hexagonal Sr-Au compound SrAu₅ (space group P6/mmm) was studied in DFT (PBE), where its net magnetic moment equals 0.0 μB per atom.

Within DFT (r2SCAN), cubic lithium barium iridium oxide LiBa₂IrO₆ (space group Fm3̄m) is found to have a volume of 13 Å³ per atom.

Within DFT (LDA), Ti6TlPbN (space group P4mm) is found to have a net magnetic moment of 0.0 μB per atom.

Sc3Ni4Sb4 (space group I-42m) was studied in DFT (PBE), where its formation energy equals -0.6 eV per atom.

Within r2SCANh, K2ZnGeO4 (space group I-4) is found to have a formation energy of -1.9 eV per atom.

hexagonal hafnium mercury selenide Hf₆Hg₂Se (space group P6̄2m) was studied in DFT (r2SCAN), where its bulk modulus equals 130 GPa.

orthorhombic tungsten phosphide W₉P (space group Pmm2) was studied in DFT (PBE), where its net magnetic moment equals 0.0 μB per atom.

cubic Fe-Bi compound Fe₃Bi (space group Pm3̄m) was studied in DFT (r2SCAN), where its largest atomic moment equals 2.96 μB, its magnetisation equals 1.63 T, its size of the spin polarisation at Fermi level equals 26 % and its lead of parallel spins over the best other order equals 120 meV per magnetic atom.

monoclinic ordered Cs₀.₂Rb₀.₈Cl (space group C2/m) was studied in r2SCAN+rVV10, where its density equals 2.70 g/cm³, its energy above competing phases equals 65 meV/atom and its cohesive energy equals 3.29 eV/atom.

Within hybrid DFT (HSE06), Ba3Al2P4 (space group C2/c) is found to have a calculated least direct gap of 1.79 eV.

LiMnH2 (space group R-3m) was studied in DFT (r2SCAN), where its formation energy equals -0.2 eV per atom.

Within DFT (r2SCAN), trigonal nickel gallium sulfide Ni₂Ga₂S₅ (space group P3̄m1) is found to have a formation energy of -0.7 eV per atom.

CaGdRu2O6 (space group Pmn21) was studied in DFT (r2SCAN), where its volume equals 12 Å³ per atom.

orthorhombic BaSnSe₂S (space group Pnma) was studied in hybrid DFT (HSE06), where its calculated least direct gap equals 1.39 eV.

Within DFT (r2SCAN), hexagonal europium zirconium niobium nitride EuZr₂NbN₄ (space group P6₃/mmc) is found to have a formation energy of -1.6 eV per atom.

triclinic K₂AgBS₃ (space group P1̄) was studied in r2SCAN+rVV10, where its net magnetic moment equals 0.0 μB per atom.

Li4NpO5 (space group I4/m) was studied in DFT (r2SCAN), where its net magnetic moment equals 0.0 μB per atom.

Within r2SCAN+U, tetragonal cobalt manganese oxide CoMnO₄ (space group I4₁md) is found to have a volume of 9 Å³ per atom.

Within DFT (r2SCAN), CuCrO2 (space group R-3m) is found to have a formation energy of -1.8 eV per atom. In the lab, it shows a formation enthalpy of -670.8 kJ/mol, or -1.738 eV/atom (delafossite 3R, powder, 298 K, third-law analysis of literature emf data with measured heat capacity).

Within HSEsol, Cs2PdBr5 (space group P4/mmm) is found to have a formation energy of -1.2 eV per atom.

LaEu2P2 (space group P-3m1) was studied in DFT (r2SCAN), where its formation energy equals -1.4 eV per atom.

cubic nickel rhodium telluride Ni₄RhTe₄ (space group Fm3̄m) was studied in DFT (PBEsol), where its calculated band gap equals 0.0 eV.

Within DFT (r2SCAN), monoclinic BiCdS₂Br (space group C2/m) is found to have a volume of 25 Å³ per atom. In experiments on BiCdS2Br (C2/m), the volume is 24.94 Å³/atom (293 K, diffraction).

TiV2Al (space group Fm-3m) was studied in DFT (PBE), where its net magnetic moment equals 0.0 μB per atom.